First-principles data

formula	symmetry	system	method	remark	result	measured
Te₂As₂S	#166	free-standing 2D crystal, 2 monolayers	r2SCAN+rVV10	-	ionization energy 4.92 eV	-
Ni₂AuSn₂(112̄0)	#156	6.4-Å-thick slab	HSE06	-	work function 4.54 eV	-
Ba₃SnCl₂(100)	#71	9.5-Å-thick slab	PBEsol	-	work function 2.43 eV	-
GeBi₄Te₇	#164	Mg_{Bi} defect (site 1 of 2), 1 out of 12	LDA	-	computed widest gap near the Fermi level 0.559 eV; computed gap between filled and empty levels 0.000 eV	undoped GeBi4Te7 (P-3m1): band gap = 0.21 eV (powder, temperature dependence of resistivity in the intrinsic region)
ScNbFeSi₂	#12	-	v2-sregTM	-	density of states within about 0.4 eV of the Fermi level 0.747 states/eV per atom	-
HfFePtAl(110)	#216	4.4-Å-thick slab	mBEEF	-	magnetic moment 0.37 μB per atom	-
LiNbTe₂	#194	Ti_{Nb} defect, 1 out of 8	r2SCAN	-	lattice constant a 3.808 Å; lattice constant c 14.65 Å; mean distance from the doped site to its 6 nearest neighbours 2.797 Å; change in volume per atom 0.105 %	-
NbW₃Se₈	#44	Fe_{W} defect (site 1 of 2), 1 out of 6	rVV10	-	substitution energy 0.63 eV	-
Ca₂AgO₆I	#146	Pt_{Ag} defect, 1 out of 4	WC	doubtful: it includes the strain energy of another functional's geometry	substitution energy 1.68 eV	-
MgCd₆ZnSe₈	#119	neutral v_{Cd} defect, simulation box of 32 atoms	revM11	doubtful	computed widest gap near the Fermi level 5.122 eV; computed gap between filled and empty levels 5.122 eV; net spin moment of the cell 2 μB	-
Ga2Al3Sb5	I-4m2	neutral Ga vacancy, 30-atom cell, from the pure elements	HSE06	doubtful: it includes the strain energy of another functional's geometry	formation energy 3.34 eV	-
Pd₇AlGe₂	#139	-	optPBE-vdW	-	density of states within about 0.2 eV of the Fermi level 0.299 states/eV per atom	-